wurtzite HgTe, +2.4% equibiaxial strain in (11-20), other strain components zero / Stillinger-Weber (force field) (remark: without LO-TO splitting) / highest Γ-point phonon frequency: 163 cm⁻¹; vs observed: HgTe (zinc blende, F-43m): highest zone-centre phonon 116 cm⁻¹ (film, 1.5 K, resonant Raman scattering)